Calculated properties

According to GGA-PBEsol, the (100) surface of VNbO4 in I-4m2 (3.9 Å film) has an average nearest-neighbor distance of 1.867 Å, a height difference between the highest and lowest nuclei in the film of 2.502 Å and a shortest interatomic distance of 1.806 Å.
At the GGA-PBE level, N substituting for C in Zr2InC MAX phase in P63/mmc (1 in 8) shows a D(E) averaged from about 0.4 eV below to about 0.4 eV above E_F of 0.321 states/eV per atom.
At the GGA-PBEsol level, the (001) surface plane of B20 GeRu (4.8 Å thick layer) shows a work function Φ of 4.80 eV.
According to GGA-PBEsol, a neutral Ga vacancy in α-AgGaO2 in R-3m (28-atom cell) has a computed largest energy gap near the Fermi level of 1.118 eV and a computed highest occupied to lowest unoccupied eigenvalue gap of 0.000 eV. In experiments on undoped AgGaO2 (3-layer polytype, R-3m), the band gap is 2.5 eV (powder, diffuse reflectance).
At the GGA-PBEsol level, a neutral gold-on-indium antisite (Au_In) in AuIn2Sb2 in P-1, no. 2 (30-atom simulation cell) shows a D(E) averaged from about 0.4 eV below to about 0.4 eV above E_F of 0.391 states/eV per atom.
According to PET-OMat-S+D3(BJ) (machine-learned potential), a two-dimensional (2D) nanosheet of ordered Hf0.5Zr0.5S3 in Pm, no. 6 (1-layer) has a cleavage energy E_cl of 0.38 J m-2.
At the MS2 level, ordered AlP0.5As0.5 in R3m, no. 160 shows a computed electronic band gap of 1.77 eV.
According to GGA-PBEsol, ordered LaBr0.5Cl2.5 in Pm, no. 6 has a mass per unit volume of 4.185 g cm⁻³, an average nearest-neighbor distance of 2.928 Å, a cell length a of 7.407 Å, a lattice parameter b of 4.336 Å, a length of lattice vector c of 7.536 Å and a conventional unit cell angle β of 118.7 deg.
According to DFT-LDA, a two-dimensional (2D) nanosheet of orthorhombic germanium(II) sulfide in Pnma, no. 62 (3-layer slab) (remark: doubtful) has a m_e* of 1.67 m₀.
According to DFT-LDA, oxygen incorporated on the phosphorus sublattice (O_P) (next to 3 Al and 1 Ga) in ordered Ga0.5Al0.5P in P3m1, no. 156 (1 in every 18 substituted) (remark: doubtful: it includes the strain energy of another functional's geometry) has a ΔE_sub of -1.98 eV.
According to GGA-PBEsol, a neutral fluorine vacancy defect (v_F) (site 1 of 3) in ordered Mg0.75Zn0.25F2 in Immm, no. 71 (36-atom simulation cell) has a total spin moment m_s of the cell of 1 μ_B and a largest on-site spin moment of 0.036 μ_B.
At the LDA+U level, the (001) surface of MoO2 in Fd-3m (8.1 Å film) shows a conduction band minimum below the vacuum level of 4.34 eV.
At the r2SCAN meta-GGA level, the (11-20) surface plane of AuPtSn2 in P-3m1, no. 164 (8.6 Å thick layer) shows a computed electronic band gap of 0.00 eV.
According to GGA-PBEsol, NbPbS2 in P6_3/mmc, no. 194 (remark: doubtful) has a D(E) averaged from about 0.4 eV below to about 0.4 eV above E_F of 0.320 states/eV per atom.
According to r2SCAN meta-GGA, a neutral As vacancy in gray As in R-3m (32-atom cell) has a D(E) averaged from about 0.4 eV below to about 0.4 eV above E_F of 0.240 states/eV per atom.
At the GGA-PBE level, the (11-20) surface plane of titanium monoaluminide in P-6m2, no. 187 (5.7 Å thick layer) shows a D(E) averaged from about 0.2 eV below to about 0.2 eV above E_F of 0.654 states/eV per atom.
At the AM05 level, the (11-20) surface plane of As2Ga3Sb in P3m1, no. 156 (8.4 Å thick layer) (remark: doubtful: it includes the strain energy of another functional's geometry) shows a γ_surf of 0.52 J m-2.
At the GGA-PBE level, S substituting for I in matlockite-type BaFI in P4/nmm (1 in 8) shows a ΔE_sub of 2.16 eV.
According to revTPSS, a sheet of W2MoS4Se2 (remark: doubtful) has a conduction band minimum below the vacuum level of 4.08 eV.
At the r2SCAN meta-GGA level, the (100) surface plane of AgIrSi2 in Pmn2_1, no. 31 (7.1 Å thick layer) shows a γ_surf of 0.78 J m-2.
At the GGA-PBEsol level, BiGeTe2 in P2/m, no. 10 (remark: without LO-TO splitting) shows a highest Γ-point phonon frequency of 121 cm⁻¹.
According to SCAN, a two-dimensional (2D) nanosheet of antimony(III) bromide in C2/m, no. 12 (2-layer slab) has a conduction band minimum below the vacuum level of 4.31 eV.
According to rev-vdW-DF2, a two-dimensional (2D) nanosheet of ordered SnS0.5Se0.5 in Amm2, no. 38 (4-layer slab) (remark: doubtful) has an ionization potential of 4.13 eV.
According to r²SCAN+rVV10, a sheet of WMoTe4 in Cm (2 layers) (remark: doubtful) has an ionization potential of 4.99 eV.
At the GGA-PBE level, SnSiO4 in Cmmm shows a frequency of the highest optical mode at Γ in the computed cell of 801.7 cm⁻¹.
According to rev-vdW-DF2, a two-dimensional (2D) nanosheet of rhombohedral chromic bromide (1-layer) has a hole eff. mass (directional harmonic avg.) of 3.930 m₀ and a largest on-site spin moment of 2.904 μ_B.
According to GGA-PBEsol, AlCrMo in I4mm, no. 107 has a lowest optical phonon frequency at Γ (imaginary shown as negative) of 205.9 cm⁻¹.
At the DFT-LDA level, a neutral Cd-on-Hg antisite in Cs4HgCdTe2 in R-3m (under -2% of biaxial strain in the (0001) plane ({111} on the underlying cubic axes), 32-atom cell, from the pure elements) (remark: doubtful: it includes the strain energy of another functional's geometry) shows a formation energy of 0.60 eV.
According to GGA-PBE, O substituting for N in MoN in P63/mmc (1 in 16) (remark: doubtful: it includes the strain energy of another functional's geometry) has a ΔE_sub of -0.34 eV.
According to GGA-PBE, the (110) surface plane of ordered K0.5Rb0.5Au in Fm-3m, no. 225 (11.6 Å thick layer) has an ionization potential of 3.40 eV.
At the PBE+D3(BJ) level, a two-dimensional (2D) nanosheet of BiSbTe3 in P2/m, no. 10 (2-layer slab) shows a cleavage energy E_cl of 0.44 J m-2.
At the r²SCAN+rVV10 level, a neutral Te vacancy (site 5 of 6) in a sheet of Bi3SbTe6 (20-atom cell) (remark: doubtful) shows a conduction band minimum below the vacuum level of 4.32 eV.